First-principles data

r2SCAN meta-GGA run on KP2S6Sb [P21] finished: volume = 25.7 Å3/atom; vs experiment: volume 24.63 Å³/atom (293 K, diffraction)
r2SCAN meta-GGA run on Fe2IrNiPt [Cm] finished: density ρ = 14.09 g/cc, ΔE vs. competing phases = 109 meV/atom, crystal binding energy relative to isolated atoms = 5.49 eV atom⁻¹, DOS at EF = 0.65 per eV per atom
r2SCAN meta-GGA run on CuGaLa2O6 [C2/m] finished: total magnetic moment per atom = 0.00 Bohr magnetons per atom
r2SCAN+rVV10 run on AlF4Tl [I4/mcm] finished: E_form = -3.29 eV atom⁻¹